formula; symmetry; system; method; remark; result; lab value
strontium copper zinc germanide (SrCuZnGe2); -; (100) surface slab, ~9 Å thick, indexed on the ordered crystal's axes; DFT (PBEsol); -; "unit-cell edge length a 4.279 Å; lattice parameter b 10.34 Å; average nearest-neighbor distance 2.611 Å; geometric thickness (center to center of the outermost atoms) 6.705 Å"; -
magnesium gallium oxide (MgGa4O7); C2/c, monoclinic; zinc at the magnesium position (Zn_Mg), 1 out of 4; r2SCAN meta-GGA; -; "unit-cell edge length a 12.58 Å; lattice parameter b 8.852 Å; cell length c 5.475 Å; average nearest-neighbor distance at the 5-coordinate dopant site 2.059 Å; lattice volume change on a per-atom basis 0.045 %"; -
magnesium lanthanum bismuth oxide (Mg2La2Bi2O); I4/mmm, tetragonal; -; r2SCAN meta-GGA; -; "unit-cell edge length a 4.574 Å; cell length c 16.41 Å; mass density 7.357 g/cm3; average nearest-neighbor distance 2.635 Å; average distance between Bi and its 9 nearest neighbours 3.222 Å"; -
intermetallic Ti2NbAl9; C2/m, monoclinic; gallium at the aluminum position (Ga_Al) (site 2 of 5), 1 out of 27; r2SCAN meta-GGA; -; "unit-cell edge length a 9.393 Å; lattice parameter b 3.820 Å; cell length c 11.46 Å; average nearest-neighbor distance at the 12-coordinate dopant site 2.812 Å; lattice volume change on a per-atom basis -0.141 %"; -
NiCo2Se4; C2/m; -; DFT (PBEsol); -; "unit-cell edge length a 11.72 Å; lattice parameter b 3.549 Å; cell length c 6.061 Å; mass density 7.469 g/cm3; average nearest-neighbor distance 2.352 Å; β (conventional cell) 119.7 deg"; -
Ag4In2B2PSe7; P1; middle pair; r2SCAN meta-GGA; -; "unit-cell edge length a 8.268 Å; lattice parameter b 8.277 Å; cell length c 12.05 Å; closest separation of the P atom pair 3.753 Å"; -
HfZrO4; I41md; Ta substituting for Hf, 1 in 4; HSE06 hybrid DFT; -; "unit-cell edge length a 7.165 Å; cell length c 10.32 Å; average nearest-neighbor distance at the 4-coordinate dopant site 2.006 Å; lattice volume change on a per-atom basis -0.613 %"; -
HfWN; P3m1; -; r2SCAN meta-GGA; -; "unit-cell edge length a 3.123 Å; cell length c 4.825 Å; mass density 15.33 g/cm3; average nearest-neighbor distance 2.166 Å; minimum distance between any two atoms 2.145 Å"; -
sodium zinc tin sulfide (Na2ZnSnS4); I-42m, tetragonal; -; DFT (PBEsol); -; "unit-cell edge length a 5.439 Å; cell length c 13.26 Å; mass density 3.034 g/cm3; average nearest-neighbor distance 2.446 Å; average distance between Na and its 4 nearest neighbours 2.713 Å"; -
intermetallic NiCuAl3; P3m1, trigonal; iron at the nickel position (Fe_Ni), doped with 16.7% iron; r2SCAN meta-GGA; -; "unit-cell edge length a 4.062 Å; cell length c 4.891 Å; average nearest-neighbor distance at the 11-coordinate dopant site 2.525 Å; lattice volume change on a per-atom basis 0.071 %"; -
pyrite-type palladium pernitride; -; chromium at the palladium position (Cr_Pd), 1 out of 16; r2SCAN meta-GGA; -; "unit-cell edge length a 4.975 Å; average nearest-neighbor distance at the 6-coordinate dopant site 2.135 Å; lattice volume change on a per-atom basis -2.402 %"; -
scandium phosphide (Sc7P3); P6_3mc, hexagonal; niobium at the scandium position (Nb_Sc) (site 1 of 3), 1 out of 28; r2SCAN meta-GGA; -; "unit-cell edge length a 8.937 Å; cell length c 5.672 Å; average nearest-neighbor distance at the 3-coordinate dopant site 2.655 Å; lattice volume change on a per-atom basis -0.891 %"; -
intermetallic Co2AgAl4; R3m, rhombohedral; -; DFT (PBEsol); -; "unit-cell edge length a 2.783 Å; cell length c 43.56 Å; mass density 5.689 g/cm3; average nearest-neighbor distance 2.508 Å; minimum distance between any two atoms 2.394 Å"; -
Pb4SnSe5; R-3m; S substituting for Se (site 2 of 3), 5% S; HSE06 hybrid DFT; -; "unit-cell edge length a 4.335 Å; cell length c 53.12 Å; average nearest-neighbor distance at the 6-coordinate dopant site 3.022 Å; lattice volume change on a per-atom basis -0.492 %"; -
intermetallic FeCo3Ga4; P4/mmm, tetragonal; -; r2SCAN meta-GGA; doubtful; "unit-cell edge length a 2.833 Å; cell length c 11.94 Å; mass density 8.866 g/cm3; average nearest-neighbor distance 2.480 Å; average distance between Co and its 8 nearest neighbours 2.462 Å"; -
intermetallic Au2Ga2Sn; P6_3/mmc, hexagonal; silicon at the gallium position (Si_Ga), 1 out of 12; r2SCAN meta-GGA; -; "unit-cell edge length a 4.292 Å; cell length c 12.79 Å; average nearest-neighbor distance at the 4-coordinate dopant site 2.544 Å; lattice volume change on a per-atom basis 0.132 %"; -
Sr2Mg2SiSn; P21/m; -; r2SCAN meta-GGA; -; "unit-cell edge length a 9.053 Å; lattice parameter b 4.655 Å; cell length c 9.055 Å; mass density 3.656 g/cm3; average nearest-neighbor distance 3.019 Å; β (conventional cell) 118.1 deg"; -
intermetallic TiNbFe4; P-3m1, trigonal; -; DFT (PBEsol); doubtful; "unit-cell edge length a 4.667 Å; cell length c 7.698 Å; mass density 8.329 g/cm3; average nearest-neighbor distance 2.438 Å; minimum distance between any two atoms 2.277 Å"; -
Ba2PbB6O12; R-3, rhombohedral; -; HSE06 hybrid DFT; -; "unit-cell edge length a 7.223 Å; cell length c 19.06 Å"; -
intermetallic Au4AgIn; C2/m, monoclinic; -; r2SCAN meta-GGA; -; "unit-cell edge length a 5.080 Å; lattice parameter b 8.842 Å; cell length c 5.101 Å; mass density 15.44 g/cm3; average nearest-neighbor distance 2.930 Å; average distance between In and its 12 nearest neighbours 2.947 Å"; -
ZrIBr2; Cmcm, orthorhombic; -; r2SCAN+D3(BJ); -; "unit-cell edge length a 11.82 Å; lattice parameter b 7.257 Å; cell length c 6.309 Å"; -
intermetallic Hf6PdIn2; P-62m, hexagonal; -; r2SCAN meta-GGA; -; "unit-cell edge length a 8.096 Å; cell length c 3.382 Å"; -
Cu3AsSe4; P-43m; -; r2SCAN meta-GGA; -; unit-cell edge length a 5.557 Å; -
strontium vanadium cobalt phosphide (SrVCoP2); I-4m2, tetragonal; nickel at the cobalt position (Ni_Co), 1 out of 5; r2SCAN meta-GGA; -; "unit-cell edge length a 3.836 Å; cell length c 12.18 Å; average nearest-neighbor distance at the 4-coordinate dopant site 2.310 Å; lattice volume change on a per-atom basis 0.374 %"; -
BaAuSbSe3; P2_1/m, monoclinic; cadmium at the antimony position (Cd_Sb), 1 out of 4; r2SCAN meta-GGA; -; "unit-cell edge length a 8.350 Å; lattice parameter b 4.176 Å; cell length c 10.40 Å; average nearest-neighbor distance at the 5-coordinate dopant site 2.796 Å; lattice volume change on a per-atom basis 1.395 %"; -
chalcopyrite CuGaTe2; I-42d; -; r2SCAN meta-GGA; -; "unit-cell edge length a 6.030 Å; cell length c 12.02 Å"; a = 6.013, c = 11.93 Å (chalcopyrite, 298 K)
CsTiO6I; C2, monoclinic; -; r2SCAN meta-GGA; -; "unit-cell edge length a 5.188 Å; lattice parameter b 8.985 Å; cell length c 6.761 Å; mass density 4.254 g/cm3; average nearest-neighbor distance 2.026 Å; average distance between Cs and its 6 nearest neighbours 3.067 Å"; -
cubic tin telluride; -; hafnium at the tin position (Hf_Sn), 1 out of 16; r2SCAN meta-GGA; -; "unit-cell edge length a 6.351 Å; average nearest-neighbor distance at the 6-coordinate dopant site 2.953 Å; lattice volume change on a per-atom basis -0.897 %"; -
TiO2-II; Pbcn; Na substituting for Ti, 1 in 8; r2SCAN meta-GGA; -; "unit-cell edge length a 4.578 Å; lattice parameter b 5.656 Å; cell length c 5.023 Å; average nearest-neighbor distance at the 6-coordinate dopant site 2.240 Å; lattice volume change on a per-atom basis 6.032 %"; -
intermetallic VCr2Mn; F-43m, cubic; -; r2SCAN meta-GGA; doubtful; "unit-cell edge length a 5.944 Å; mass density 6.637 g/cm3; average nearest-neighbor distance 2.574 Å; minimum distance between any two atoms 2.574 Å"; -
cesium copper sulfide (CsCuS4); P2_12_12_1, orthorhombic; silver at the copper position (Ag_Cu), doped with 12.5% silver; HSE06 hybrid DFT; -; "unit-cell edge length a 5.344 Å; lattice parameter b 9.109 Å; cell length c 13.91 Å; average nearest-neighbor distance at the 4-coordinate dopant site 2.556 Å; lattice volume change on a per-atom basis 1.052 %"; -
CsYHgSe3; Cmcm; -; HSE06 hybrid DFT; -; "unit-cell edge length a 4.275 Å; lattice parameter b 16.27 Å; cell length c 11.10 Å; mass density 5.673 g/cm3; average nearest-neighbor distance 2.851 Å; minimum distance between any two atoms 2.596 Å"; a = 4.223, b = 15.839, c = 10.997 Å (153 K, diffraction, on the paper's own axes), density = 5.954 g/cm³ (orthorhombic, calculated from X-ray cell)